Calculated properties

Compound & Symmetry & Case & Theory & Remark & Result & experimental value \\
\hline
monoclinic Pd$_2$Au$_2$Cu & #12 & palladium-site cadmium (Cd$_\text{Pd}$) (next to 7 Au, 3 Cu and 2 Pd), 8.33% Cd-doped & r²SCAN & doubtful: the average over energy may be far from the value at the Fermi level itself, and can even change the other way & average DOS within approximately ±0.4 eV of the Fermi level 0.396 states/eV per atom & - \\
Hf3Sn2S7Se3 & P3m1 & As substituting for Se (site 3 of 3), 1 in 9 & r2SCAN+D3(BJ) & doubtful: the moment doesn't fit the electron count, so bands are partly filled on this k-mesh & cell spin magnetic moment 0.750 Bohr magnetons; maximum local spin moment 0.189 Bohr magnetons & - \\
monoclinic Hf$_2$TaSe$_3$Te$_3$ & #8 & sheet, 2-layer slab & r2SCAN+D3(BJ)-ATM+SOC & - & average DOS within approximately ±0.2 eV of the Fermi level 0.377 states/eV per atom & - \\
Cu2HgSnTe4 & I-42m & W substituting for Sn, 1 in 4 & OFR2 & doubtful: the moment doesn't fit the electron count, so bands are partly filled on this k-mesh & calculated occupied-unoccupied gap 0.000 eV & - \\
FeCo$_6$Ni$_2$ & - & (001) film, roughly 10 angstroms thick, using the ordered phase's crystallographic axes & HSE & - & calculated VBM–CBM gap 0.00 eV & - \\
tetragonal Ba$_2$MgAu$_4$Si$_3$ & #115 & neutral silicon monovacancy (V$_\text{Si}$) (4-fold site), 40 atoms/cell & HLE17 & - & average DOS within approximately ±0.4 eV of the Fermi level 0.440 states/eV per atom & - \\
orthorhombic SrYCuSe$_3$ & #63 & - & r2SCAN+D3(BJ) & - & ε$_s$ 14.6 & - \\
monoclinic AgTeSe$_4$ & #13 & (110) slab, film 7.9 angstroms in thickness & GGA-PBEsol & - & surface energy σ 0.11 J m-2 & - \\
monoclinic Si$_2$CSn & #10 & - & GGA-PBEsol & - & mean atomic volume 18.3 Å³/atom & - \\
tetragonal La$_2$Rh$_3$GaSi$_4$ & #115 & neutral silicon monovacancy (V$_\text{Si}$) (site 3 of 3), 30 atoms/cell & GGA-PBEsol & - & average DOS within approximately ±0.4 eV of the Fermi level 0.601 states/eV per atom & - \\
KTlI2 & C2/m & - & TPSS & - & orientationally averaged effective hole mass (harmonic average) 1.315 mₑ & - \\
RbBeCl3 & Cmc21 & - & r²SCAN & - & a 6.918 Å; unit cell dimension b 13.51 Å; c-axis lattice parameter 5.761 Å & - \\
ScNbGe & - & (001) film, roughly 7 angstroms thick, using the ordered phase's crystallographic axes & r²SCAN & - & average DOS within approximately ±0.2 eV of the Fermi level 0.837 states/eV per atom & - \\
Hf3Pt2Se10 & C2/m & - & PET-MAD-S 1.6+D3(BJ) (machine-learned potential) & - & G$_H$ 17.97 GPa; E$_{Hill}$ 45.20 GPa; Poisson's ratio (Hill) 0.258 & - \\
stannite CZGeS & I$\bar{4}$2m & W dopant on a Ge site (WGe), 1 out of 4 & HSEsol & doubtful: differences from other cells or methods may come from unequal k-meshes, smearings or other settings & maximum local spin moment 1.366 Bohr magnetons & - \\
tetragonal CaMoO$_4$ & #141 & (110) slab, film 5.2 angstroms in thickness & r²SCAN & - & surface energy σ 0.57 J m-2 & - \\
monoclinic Ca$_8$PtIn$_2$ & #12 & (001) slab, film 6.7 angstroms in thickness & GGA-PBEsol & - & average DOS within approximately ±0.2 eV of the Fermi level 1.132 states/eV per atom & - \\
rhombohedral CaZnPH & #166 & (11$\bar{2}$0) slab, film 9.9 angstroms in thickness & GGA-PBEsol & - & surface energy σ 0.83 J m-2 & - \\
HfZr2TiN4 & I-4m2 & - & r²SCAN & - & average DOS within approximately ±0.4 eV of the Fermi level 0.390 states/eV per atom & - \\
Cd4HgZnS6 & P3m1 & neutral S vacancy (site 1 of 6), 36-atom cell & PBE0 & - & calculated width of the largest electronic gap close to E$_F$ 2.317 eV; calculated occupied-unoccupied gap 2.317 eV & - \\
monoclinic Zn$_6$S$_5$Te & #5 & - & vdW-DF3-opt2 & - & orientationally averaged effective hole mass (harmonic average) 0.323 mₑ & - \\
monoclinic Ag$_2$GeTe$_3$ & #8 & neutral native silver interstitial (Ag$_\text{i}$), 30 atoms/cell & HSE & - & average DOS within approximately ±0.4 eV of the Fermi level 0.167 states/eV per atom & - \\
NiO & R-3m & - & optB88-vdW+U & - & calculated width of the largest electronic gap close to E$_F$ 3.591 eV; calculated occupied-unoccupied gap 3.591 eV & band gap = 4.0 eV (powder, O K-edge x-ray emission and absorption) \\
rhombohedral Ti$_2$SbTe$_2$ & #166 & sheet, 1 ML & r2SCAN+D3(BJ) & - & E$_{form}$ -0.59 eV per atom & - \\
hexagonal GeSb$_4$Te$_7$ & - & germanium-site nickel (Ni$_\text{Ge}$), sublattice concentration 1/4 & optB86b-vdW+U & - & calculated width of the largest electronic gap close to E$_F$ 0.313 eV; calculated occupied-unoccupied gap 0.313 eV & GeSb4Te7 (amorphous): optical gap = 0.5 eV (film, optical transmission) \\
triclinic Ca$_2$Mn$_2$O$_2$SSe & #1 & neutral manganese monovacancy (V$_\text{Mn}$) (9-fold site), 32 atoms/cell & LC-ωPBE & - & calculated occupied-unoccupied gap 6.117 eV; cell spin magnetic moment 3 Bohr magnetons; maximum local spin moment 4.141 Bohr magnetons & - \\
orthorhombic RuB$_2$ & #59 & ruthenium-site magnesium (Mg$_\text{Ru}$), sublattice concentration 1/8 & r²SCAN & - & average DOS within approximately ±0.4 eV of the Fermi level 0.240 states/eV per atom & - \\
LiNbO3-type MgTiO$_3$ & #161 & (11$\bar{2}$0) slab, film 5.1 angstroms in thickness & DFT-LDA & - & calculated VBM–CBM gap 3.36 eV & bulk MgTiO3 (R-3): band gap = 3.7 eV (298 K) \\
FeRhSe2 & P-4m2 & sheet, 2 layers & HSE06+D3(BJ) & - & calculated VBM–CBM gap 0.00 eV & - \\
tetragonal MgHf$_2$Ir$_3$ & #123 & - & GGA-PBEsol & doubtful & average DOS within approximately ±0.2 eV of the Fermi level 0.457 states/eV per atom & - \\
tetragonal Zr$_4$MoIn$_3$ & #123 & neutral native molybdenum interstitial (Mo$_\text{i}$), 32-atom supercell, elemental reference states & r2SCAN+SOC & - & formation enthalpy 2.82 eV & - \\
SrMg2Bi2 & C2/m & - & v2-sregTM & - & calculated VBM–CBM gap 0.24 eV & - \\